DFT results

Task: estimate the r2SCAN result for SrCaFe2O6 (Pmn21).
Answer: density 5.11 g/cm3, energy above the lowest-energy combination of other phases 15 meV/atom, cohesion energy 5.29 eV atom⁻¹ and Fermi-level density of states 0.02 per eV per atom

Task: estimate the vdW-DF-cx result for rhombohedral PbRaBr₄ (R3̄m, No. 166).
Answer: density 5.81 g/cm3 and energy above the lowest-energy combination of other phases 48 meV/atom

Q: What does r2SCAN+U give for tetragonal GaKO₂ (I4̄2d, No. 122)?
A: The mean atomic volume is 15.1 Å3/atom.
As measured, GaKO2 (Pbca) has a volume of 15.07 Å³/atom (diffraction).

Task: estimate the r2SCAN result for hexagonal AgCa (P6₃/mmc, No. 194).
Answer: net spin moment 0.00 μB per atom